First-principles data

When InTi4N2S (#187) (ε_biax = -1.2% in the (11-20) plane) is calculated with r2SCAN+SOC, the N(E) within ~0.2 eV of E_F is 0.520 states/eV per atom.
When YbLiO2 (#166) is calculated with BEEF-vdW, the electron effective mass m* is 0.84 m₀.
We ran DFT (PBEsol) on AlCo5 (#38) (magnetic ordering: ferromagnetic) and found that its net magnetic moment μ is 1.17 μB per atom.
We ran MACE-MPA-0 (machine-learned potential) on Co4EuAs3 (#123) (remark: without LO-TO splitting) and found that its highest-frequency Γ mode without LO–TO splitting is 300 cm⁻¹.
We ran hybrid DFT (HSE06) on GaIn3As2Sb2 (#25) (ε_biax = -1.5% in the (001) plane) and found that its calculated E_g is 0.18 eV.
We ran SevenNet-l3i5 (machine-learned potential) on Be2Si2PAs3 (#5) and found that its V/N is 18.7 Å3/atom.
When C6F4I2 (#14) is calculated with HSE12, the calculated E_g (direct) is 4.403 eV.
We ran PET-MAD-S 1.6 (machine-learned potential) on Rb2K2AgAuSb2 (Pm) (remark: without LO-TO splitting) and found that its highest-frequency Γ mode without LO–TO splitting is 189 cm⁻¹.
When Pt2MoSe4STe (#8) is calculated with DFT (r2SCAN), the ΔH_f is -0.34 eV atom⁻¹.
We ran rVV10 on C8O4Te2 (Pca21) and found that its ΔH_f is -0.05 eV atom⁻¹.
When Mo5Nb3 (#44) is calculated with DFT (LDA), the N(E) within ~0.2 eV of E_F is 0.521 states/eV per atom.
When Ga2Cu2ZrHf (#187) (ordered, space group P-6m2, 25% unlike pairs) is calculated with PET-OMAD-S (machine-learned potential), the V/N is 16.0 Å3/atom.
We ran vdW-DF2 on Hf10PdPt (C2/m) and found that its ΔH_f is -0.22 eV atom⁻¹.
When Al3Co6Y2B (#187) is calculated with DFT (PBEsol) (remark: doubtful), the net magnetic moment μ is 0.09 μB per atom.
We ran r2SCAN+D3(BJ) on Ga3Se2S (#156) (3 GPa) and found that its single-crystal elastic constant C33 is 75.02 GPa, its single-crystal elastic constant C44 is 20.68 GPa and its Poisson's ratio (Hill) is 0.268.
When Zn3MgS3Te (#156) is calculated with PET-MAD-S 1.6+D3(BJ) (machine-learned potential), the Voigt–Reuss–Hill shear modulus is 27.26 GPa, the VRH Young's modulus is 71.59 GPa, the single-crystal elastic constant C11 is 102.5 GPa, the single-crystal elastic constant C12 is 47.82 GPa, the single-crystal elastic constant C13 is 39.28 GPa and the single-crystal elastic constant C33 is 116.6 GPa.
When L12 Fe3Ge ((001) biaxial strain, ε_∥ = +3%, ε_⊥ = 0) is calculated with TM, the N(E) within ~0.2 eV of E_F is 0.739 states/eV per atom, the average band velocity magnitude at E_F is 2.999 10⁵ m/s, the spin polarisation of the electronic states near the Fermi level is -9.76 %, the highest spin moment of any atom is 2.364 μ_B, the energy difference ΔE with respect to the unstrained lattice is 25.04 meV atom⁻¹ and the mean biaxial stress (tension positive) is 9.965 GPa. Experimentally, unstrained Fe3Ge (Pm-3m) has an ordered moment of 2.2 μB (for Fe, by magnetisation measurements).
When Sn2AuCo3 (#164) (magnetic ordering: ferromagnetic) is calculated with mTASK, the net magnetic moment μ is 0.57 μB per atom.
We ran WC on K3SF (#221) and found that its ΔH_f is -1.68 eV atom⁻¹.
We ran SCAN on MnSi (#221) and found that its N(E) within ~0.2 eV of E_F is 0.935 states/eV per atom and its average band velocity magnitude at E_F is 4.078 10⁵ m/s.
When Ni8IrTa2 (#12) (ε_biax = +1.5% in the (001) plane) is calculated with DFT (PBEsol), the V/N is 12.1 Å3/atom.
When Si3Sb4 (#215) is calculated with DFT (r2SCAN), the V/N is 28.1 Å3/atom.
When Hg2CdTe3 (#22) is calculated with PET-OMAD-S (machine-learned potential), the ΔH_f is -0.06 eV atom⁻¹.
When Mg2Cd2S3Se (R3m) is calculated with DFT (r2SCAN), the ΔH_f is -1.19 eV atom⁻¹.